Be1 Te1 (F4̄3m); PBEsol; static dielectric constant 8.6
c-BN, under 4 GPa pressure; HSE06; calculated smallest direct gap 10.59 eV; vs expt.: BN (hexagonal (h-BN), P63/mmc): smallest direct gap 6.4 eV (film, 300 K, photocurrent spectroscopy)
N2 Si1 Zn1 (P3m1); PBE+D3(BJ); hole mass (harmonic mean over directions) 0.693 m_e; shear modulus (Hill average) 91.83 GPa; Young's modulus (Hill average) 234.6 GPa; elastic constant C11 307.6 GPa; elastic constant C12 116.5 GPa
hexagonal InN, under biaxial strain of -1.2% in the (0001) plane; PBE0; calculated band gap 1.42 eV; vs expt.: unstrained InN (P63mc): band gap 0.7 eV (photoluminescence)
NiAs-type NiTe (P6₃/mmc); PBEsol; bulk modulus 119 GPa; vs expt.: bulk modulus 103 GPa
rutile ZnF2 (P42/mnm), +3% biaxial strain in the (001) plane; GW (G0W0 from PBE); calculated band gap 7.03 eV; vs expt.: unstrained ZnF2 (P42/mnm): band gap 7.0 eV
Al1 In2 N3 (I4̄m2), ε_[001] = +1.2%, uniaxial; HSE06@PBE; calculated smallest direct gap 1.463 eV
AuGa2 (Fm-3m), at 2.5 GPa; WC; density of states within about 0.2 eV of the Fermi level 0.299 states/eV per atom; mean Fermi velocity 11.30 10⁵ m/s
berndtite (SnS₂) (P3̄m1), under biaxial strain of +1.6% in the (0001) plane; PBEsol on HSE06 bands with spin–orbit coupling; electron mobility at 300 K (mean over directions) 71.07 cm²/(V s); electron mobility at 300 K (in the strained plane, on average) 74.31 cm²/(V s); electron mobility at 300 K (normal to the strained plane) 64.61 cm²/(V s); hole mobility at 300 K (mean over directions) 23.26 cm²/(V s); hole mobility at 300 K (in the strained plane, on average) 6.856 cm²/(V s); hole mobility at 300 K (normal to the strained plane) 56.06 cm²/(V s); vs expt.: SnS2 (P-3m1): electron mobility 46 cm²/(V s) (single crystal, 298 K, n-type, vapor transport, annealed 500 C in sulfur)
fluorite-type PtGa₂; WC; density of states within about 0.2 eV of the Fermi level 0.401 states/eV per atom; mean Fermi velocity 10.14 10⁵ m/s; elastic constant C11 139.2 GPa; elastic constant C12 107.8 GPa
Mo1 Si1 W1 (F4̄3m); PBEsol; calculated band gap 0.00 eV
Pt1 Zn1 (P6̄m2); PBEsol; volume 14.3 Å³/atom; vs expt.: Pt1 Zn1 (P4/mmm): volume 14.40 Å³/atom (diffraction)
body-centered cubic Na, under 8 GPa pressure; PBEsol; electron-phonon coupling constant λ 0.077; electrons' mean free path at 300 K 81.28 nm; vs expt.: Na (Im-3m) at ambient pressure: electron–phonon coupling constant 0.16 (empirical, from tunnelling, Tc and specific heat)
Sn1 Ti1 Y1 (P4/nmm), lattice fixed to that of YTiGe; r2SCAN; Drude plasma energy (mean over directions) 2.748 eV; Drude plasma energy (in the basal plane) 3.102 eV; Drude plasma energy (along c) 1.846 eV; resistivity times mean free path, ρλ (mean over directions) 18.27 10⁻¹⁶ Ω m²; resistivity times mean free path, ρλ (in the basal plane) 14.52 10⁻¹⁶ Ω m²; resistivity times mean free path, ρλ (along c) 37.83 10⁻¹⁶ Ω m²
hexagonal NbB₂; PBE; lowest optical phonon at the zone centre (negative if imaginary) 412.8 cm⁻¹
B1 CsF, under 1 GPa pressure; PBE; elastic constant C44 7.54 GPa; Poisson's ratio (Hill average) 0.324; longitudinal speed of sound in a polycrystal 2.936 km/s; transverse speed of sound in a polycrystal 1.500 km/s; elastic Debye temperature 166.1 K; vs expt.: CsF (Fm-3m) at ambient pressure: Poisson's ratio 0.318 (Voigt-Reuss-Hill average of Haussühl's measured elastic constants), Debye temperature 245 K; CsF (NaCl structure, Fm-3m) at ambient pressure: C44 7.03 GPa